Crystal; Symmetry; Case; Theory; Result; expt.
Hg₂CdTe₂Se; Imm2; -; HSE06 hybrid DFT; "theoretical Eg^dir 0.31 eV; theoretical band gap with SOC 0.09 eV"; -
MnSiF6; R-3; -; r2SCAN+U; theoretical Eg^dir 5.75 eV; -
indium telluride (In₂Te₃); Imm2; -; HSE06 hybrid DFT; theoretical Eg^dir 0.98 eV; In2Te3 (F-43m): smallest direct gap 1.14 eV (298 K)
YBiO3; R3c; -; HSE06 hybrid DFT; "theoretical Eg^dir 4.70 eV; theoretical density 7.03 g/cm3; E_hull (compound itself excluded from the hull) 64 meV atom⁻¹"; YBiO3 (defective fluorite-type cubic, Fm-3m): smallest direct gap 3.6 eV (film, spectroscopic ellipsometry and optical transmission)
strontium lanthanum oxide (SrLa₂O₄); Fd-3m; -; HSE06 hybrid DFT; "theoretical Eg^dir 5.16 eV; theoretical density 5.23 g/cm3; E_hull (compound itself excluded from the hull) 61 meV atom⁻¹"; -
PdCrSbO₆; P4₂nm; -; r2SCAN+U; "theoretical Eg^dir 0.82 eV; theoretical band gap with SOC 0.81 eV"; -
Ga₄SnSb₂Te; I-42m; -; HSE06 hybrid DFT; "theoretical Eg^dir 0.66 eV; theoretical density 5.41 g/cm3; E_hull (compound itself excluded from the hull) 18 meV atom⁻¹"; -
rhombohedral Bi₂Te₃; -; spin polarization neglected; rev-vdW-DF2; theoretical Eg^dir 0.28 eV; Bi2Te3 (R-3m): smallest direct gap 0.18 eV